Calculated properties

crystal  space group  system  method  result  experimental value
ZnCu2Cl4 (zinc copper chloride)  No. 121  pressure: 16 GPa  HSE06+BSE  real part of the complex refractive index at 589 nm with excitonic effects 2.109  -
L12 Pt3Ga  -  -  DFT-PBEsol  atomic volume 15 Å^3/atom  Pt3Ga (P4/mbm): volume 14.76 Å³/atom (diffraction)